Calculated properties

PET-OMat-S (machine-learned potential) gives Cs2Cu2ZrTe4 (C222) a ΔHf of -0.78 eV per atom.
DFT-PBEsol gives orthorhombic SrTaNO2 (Pmc21, #26) (+2% uniaxial strain along [010], other dimensions held) (remark: doubtful) a harmonic mean of the directional hole effective masses of 0.679 m0.
PET-OMat-S (machine-learned potential) predicts that trigonal Fe2In (P-3m1, #164) has an elastic constant C44 of 49.82 GPa, a νH of 0.314, a longitudinal wave velocity of the polycrystalline aggregate of 4.665 km/s, a polycrystalline transverse sound velocity of 2.431 km/s and an elastic-constant Debye temperature TD of 329.9 K.
r²SCAN+rVV10 predicts that monoclinic PbAs (C2/m, #12) (-4.5% uniaxial strain along [001]) has a longest center-to-vertex distance in the As coordination polyhedron of 2.420 Å and an average transverse strain of 1.228 %.
DFT-PBEsol predicts that La2SiO5 (C2/c) (+3% biaxial strain in the (001) plane, other dimensions held) has a lowest q = 0 optical phonon frequency ν_opt (minus sign if imaginary) of 61.09 cm⁻¹, a direction-averaged optical dielectric constant of 3.529 and an orientationally averaged refractive index in the long-wavelength limit of 1.879. Measurements on unstrained La2SiO5 (P21/c) find a refractive index of 1.875 (at 589 nm, greatest principal value).
DFT-HSE06 gives trigonal Co3AgAl4 (P3m1, #156) a D(E) averaged from about 0.2 eV below to about 0.2 eV above EF of 0.258 states/eV per atom, a spin polarization near the Fermi level of 23.81 % and a maximum local spin moment of 2.015 μB.
LAK gives cubic MgAu2Ga (Fm-3m, #225) an atomic volume of 18.0 Å³/atom. In experiments on MgAu2Ga (P63/mmc), the volume is 17.91 Å³/atom (297 K, diffraction).
BLYP gives tetragonal VIr an atomic volume of 14.4 Å³/atom. When VIr (P4/mmm) is measured, the volume is 14.00 Å³/atom (diffraction).
DFT-PBEsol predicts that orthorhombic Pd2Mn (Pnma, #62) (remark: not the ground state) has an atomic volume of 14.4 Å³/atom.
HSEsol predicts that Nb5Pb (Cmmm) has an atomic volume of 18.2 Å³/atom.
WC predicts that hexagonal MnAl6Si2 (P-62m, #189) has a calculated band-gap energy of 0.00 eV.
PET-OMat-S (machine-learned potential) gives epsilon-Ni3N (+1% uniaxial strain along [1-100]) an atomic volume of 9.9 Å³/atom.
DFT-PBEsol predicts that tetragonal RbBiV2O6 (I-42m, #121) has a magnetic moment of 0.07 Bohr magnetons per atom.
DFT (LDA) predicts that tetragonal KBe4As3 (P4/mmm, #123) has a Hill shear modulus of 33.17 GPa, a polycrystalline Young's modulus (Hill) of 82.32 GPa, an elastic constant C11 of 152.3 GPa, an elastic constant C12 of 6.75 GPa and an elastic constant C13 of 23.31 GPa.
DFT-r2SCAN gives cubic Mg2Cu (Fm-3m, #225) (on the lattice of Mg2Ni) a mean nearest-neighbour distance of 2.635 Å and a ⟨d⟩ from the Cu site to its 8 NNs of 2.635 Å.
DFT-PBEsol predicts that Mo2RuTe4 (P-1) has a lowest q = 0 optical phonon frequency ν_opt (minus sign if imaginary) of 69.17 cm⁻¹.